cubic palladium silicide (space group Fm3̄m, #225), +0.5% (001) biaxial strain | PET-OMat-S (machine-learned potential) | E_strained − E_unstrained 0.329 meV per atom | mean in-plane normal stress in the tension-positive convention 0.716 GPa
rhombohedral Sr₃CdPtO₆ (space group R3̄c, #167) | PBE | cell volume per atom 15 Å³ per atom [observed: volume 14.14 Å³/atom (293 K, diffraction)]
orthorhombic MnFePtNi (space group Pmmm, #47), +0.5% (001) biaxial strain | PBE | density of states within about 0.2 eV of the Fermi energy 1.078 states/eV per atom | mean Fermi speed 2.933 10⁵ m/s | spin polarization around the Fermi energy -44.43 % | maximum local spin moment 3.349 Bohr magnetons | E_strained − E_unstrained 0.371 meV per atom | mean in-plane normal stress in the tension-positive convention 1.009 GPa
tetragonal stannous oxide (space group P4/nmm, #129), with the lattice vectors of PbO | r2SCAN+rVV10 | elastic stiffness coefficient c33 12.16 GPa | elastic stiffness coefficient c44 18.28 GPa | νH 0.113
orthorhombic Sn₂SbS₂I₃ (space group Cmc2₁, #36) | rev-vdW-DF2 | formation energy from the elements -0.6 eV per atom
4H-silicon carbide (space group P6₃mc, #186), initialized in the P63mc phase | WC | calculated lowest direct bandgap 3.260 eV [observed: SiC (cubic, F-43m): smallest direct gap 6.0 eV (300 K)]
orthorhombic PdAuBi₈ (space group C222, #21), uniaxial strain ε = -1.5% along [010] | PBEsol | density of states within about 0.2 eV of the Fermi energy 0.570 states/eV per atom | E_strained − E_unstrained 1.184 meV per atom | applied uniaxial stress (σ > 0 for tension) -0.794 GPa
rhombohedral ScZnInO₄ (space group R3m, #160), +3% (0001) biaxial strain | PBEsol | static relative permittivity 15
Ba2BiNbO6 (space group Fm-3m) | r2SCAN | reciprocal of the direction-averaged inverse hole effective mass 0.350 m0
trigonal Zr₂MoN₃ (space group P3̄m1, #164), uniaxial strain ε = -2.4% along [0001] | PBEsol | a-axis length 3.209 Å | c 7.389 Å | crystal density 8.074 g/cm³ | average nearest-neighbour interatomic distance 2.211 Å | shortest Zr–neighbor distance in the first coordination shell 2.216 Å | longest center-to-vertex distance in the Zr coordination polyhedron 2.274 Å
rhombohedral YSc₂In₂N₅ (space group R3̄m, #166) | PBE | formation energy from the elements -1.0 eV per atom
trigonal AlB₃N₂P₂ (space group P3m1, #156) | HSE06@PBE | calculated bandgap 1.1 eV